First-principles data

* MoNb3W4 in Cm, +1.5% biaxial strain in the (001) plane: DFT (r2SCAN) (remark: without LO-TO splitting) top zone-centre optical mode 271 1/cm
* BiNiLa in F-43m: HISS+SOC (remark: without LO-TO splitting) top zone-centre optical mode 141 1/cm
* CdS in R3m, +1.5% biaxial strain in the (0001) plane: DFT-PBEsol (remark: without LO-TO splitting) top zone-centre optical mode 289 1/cm; vs experiment: CdS (F-43m): highest zone-centre phonon 246 cm⁻¹ (film, 4.1 nm, 100 K, in situ resonant Raman)
* monoclinic CaGe2O5, +2% biaxial strain in the (001) plane: DFT-PBEsol (remark: without LO-TO splitting) top zone-centre optical mode 824 1/cm
* Ga2Co2LaB in P4/mmm: PET-OMat-S (machine-learned potential) (remark: without LO-TO splitting) top zone-centre optical mode 525 1/cm
* InBi3S6 in R3m: HSE06+D3(BJ) (remark: without LO-TO splitting) top zone-centre optical mode 291 1/cm
* SnH4 in C2/c, at 2 GPa: r2SCAN+D3(BJ) (remark: without LO-TO splitting) top zone-centre optical mode 1970 1/cm
* ZnLi2GeS4 in I-42m: PET-MAD-S 1.6 (machine-learned potential) (remark: without LO-TO splitting) top zone-centre optical mode 415 1/cm